Computed values

Calculations on ferroelectric sodium nitrite with MACE-MPA-0+D3(BJ) (machine-learned potential) yield a cell volume per atom of 13.3 Å³/atom. When it is measured, the volume is 13.92 Å³/atom (diffraction).